MACE-MPA-0 (machine-learned potential) gives the manganese cobalt phosphide Mn3CoP4 (space group #6) a volume per atom of 11.3 Å^3/atom.
DFT (PBEsol) predicts that Ag4Ga4Se3S5 (space group P1) has a volume per atom of 22.2 Å^3/atom.
As measured, AuGa (Pnma) has a volume of 17.14 Å³/atom (diffraction). PET-OMat-S (machine-learned potential) gives intermetallic AuGa (space group #194) a volume per atom of 19.5 Å^3/atom.
r2SCAN meta-GGA gives Sc2Ni3Ge2 (space group Cm) a volume per atom of 14.8 Å^3/atom.
DFT (PBEsol) gives intermetallic SnAu2InBi (space group #156) a volume per atom of 27.5 Å^3/atom.
DFT (PBEsol) predicts that Sc4Al2As5Se (space group #1) has a volume per atom of 19.5 Å^3/atom.
r2SCAN+D3(BJ) predicts that Ga3AlBAs5 (space group #8) has a volume per atom of 20.5 Å^3/atom.
MACE-MPA-0 (machine-learned potential) gives the yttrium gallium selenide Y3GaSe6 (space group #36) a volume per atom of 26.5 Å^3/atom.